Computed values

Formula & Space group & Case & Theory & Remark & Result & measured \\
\hline
Pd$_4$TeSe$_7$ & P3m1 & - & PBE & doubtful: it includes the strain energy of another functional's geometry & energy of mixing from PdTe2 and PdSe2 in the P-3m1 structure -1.762 meV/atom & - \\
zircon-type BTaO$_4$ & - & (110) surface plane, 6.6 Å film & PBEsol & - & surface energy 1.72 J/m2 & - \\
W3MoS8 & Cm & sheet, 1 layer & PBE+D3(BJ) & - & ionization energy 5.71 eV & - \\
NaCrSe$_2$ & R-3m & - & r2SCAN+rVV10 & - & net moment 0.75 μB/atom & saturation moment per atom 0.75 μB (single crystal, in a saturating field, 2 K, SQUID magnetometry) \\
BaSn & Cmcm & (001) surface plane, 14.2 Å film & PBE & - & work function 2.95 eV & - \\
TiSnSe & P3m1 & (11-20) surface plane, 6.7 Å film & LDA & doubtful: it includes the strain energy of another functional's geometry & surface energy 0.94 J/m2 & - \\
L12 YIn$_3$ & - & neutral Y vacancy defect (VY), 32-atom cell, In-rich & r2SCAN & doubtful: it includes the strain energy of another functional's geometry & defect formation energy 0.30 eV & - \\
Al2NAs & P3m1 & - & PBE & - & density of states within about 0.4 eV of the Fermi level 0.108 states/eV per atom & - \\
CaZn$_2$AsSb & P3m1 & (11-20) surface plane, 6.4 Å film & MACE-MPA-0 (machine-learned potential) & - & surface energy 0.54 J/m2 & - \\
InAlO$_3$ & R32 & - & LDA & - & energy of formation -2.51 eV/atom & - \\
Mg$_3$Cd$_2$Be$_3$S$_8$ & Cmm2 & - & HSE06@PBE & - & computed band gap 3.87 eV & - \\
tantalum monoarsenide (TaAs) & I4$_1$md & - & PBE & - & volume 17.6 Å³/atom & - \\
LaYCl$_6$ & P-6 & - & vdW-DF-cx & - & shear modulus (Hill average) 20.97 GPa; Young's modulus (Hill average) 53.93 GPa; highest zone-centre vibration of the computed cell 266.1 cm⁻¹; Poisson's ratio (Hill average) 0.286; longitudinal speed of sound in a polycrystal 4.338 km/s; transverse speed of sound in a polycrystal 2.374 km/s & - \\
T2-MgAl2C2 & P-3m1 & (10-11) surface, 10.5 Å film & PW91 & - & ionization energy 3.60 eV & - \\
Bi$_2$Br$_2$ClI$_3$ & - & 2D form & revPBE+D3(BJ) & doubtful & electron affinity 4.03 eV & - \\
disilicon dinitride oxide (Si$_2$N$_2$O) & Cmc2$_1$ & Ge incorporated on the N sublattice (GeN), 1 in 16 & PET-OMat-S+D3(BJ) (machine-learned potential) & - & substitution energy 6.58 eV & - \\
CuPt-ordered InAlP$_2$ & R3m & (11-20) surface plane, 10.0 Å film & r2SCAN & - & electron affinity 4.34 eV & - \\
TlBiTe2 & R-3m & - & SevenNet-0 (machine-learned potential) & - & volume 36.4 Å³/atom & - \\
L21 Co$_2$FeAl & - & Ga incorporated on the Fe sublattice (GaFe), 1 in 8 & PBEsol & - & density of states within about 0.4 eV of the Fermi level 0.450 states/eV per atom; net spin moment of the cell 34.87 μB; largest spin moment on one atom 2.707 μB & - \\
In$_4$AlAs$_5$ & R3m & - & PET-OMAD-S+D3(BJ) (machine-learned potential) & - & bulk modulus 62 GPa & - \\
ZrWC2 & P-6m2 & (11-20) surface, 7.6 Å film & PET-OMAD-S (machine-learned potential) & - & surface energy 2.67 J/m2 & - \\
InGaSe$_2$ & - & 2D form & r2SCAN & doubtful & electron affinity 4.34 eV & - \\
Si$_5$GeN$_8$ & Pm & - & PBEsol & - & lattice constant a 7.680 Å; lattice constant b 2.939 Å; lattice constant c 7.703 Å & - \\
BiSbTe$_3$ & - & In incorporated on the Bi sublattice (InBi) in a sheet, 1 in 4 & PBE & doubtful & electron affinity 4.59 eV & - \\
monoclinic indium(II) selenide & - & 2D form, 4 layers & HSE06@PBE & - & computed smallest direct gap 1.956 eV & bulk InSe (layered): smallest direct gap 1.42 eV (optical) \\
Ti$_3$Mo$_5$N$_8$ & Pmm2 & H incorporated on the N sublattice (HN) (site 4 of 4), 12.5% H & r2SCAN & - & lattice constant a 2.861 Å; lattice constant b 11.17 Å; lattice constant c 4.944 Å; mean distance from the doped site to its 6 nearest neighbours 2.206 Å; change in volume per atom -0.021 % & - \\
TiNbO$_4$ & Imm2 & N incorporated on the O sublattice (NO) (next to 2 Nb and 1 Ti), 6.25% N & AM05 & doubtful & density of states within about 0.4 eV of the Fermi level 0.411 states/eV per atom & - \\
MgZnSiO$_4$ & I2$_1$2$_1$2$_1$ & - & r2SCAN & doubtful: it includes the strain energy of another functional's geometry & energy of formation -2.67 eV/atom & - \\
InTe & I4/mcm & Ga substituting for In (10-fold site), 1 in 16 & PBEsol & doubtful & substitution energy 0.33 eV & - \\
HfZrSn$_2$S$_8$ & P3m1 & neutral S vacancy defect (VS) (site 2 of 8), 36-atom cell & HSE06@PBE & - & computed widest gap near the Fermi level 1.465 eV; computed gap between filled and empty levels 1.465 eV & - \\
IrMoO$_5$ & Amm2 & (010) surface plane, 9.9 Å film & PBE & - & mean distance to the nearest neighbour 1.881 Å; distance between the film's outermost nuclei 8.820 Å; shortest distance between two atoms 1.771 Å & - \\
RuAl2 & Fddd & Zn substituting for Al, 1 in 16 & PBE & - & substitution energy 1.19 eV & - \\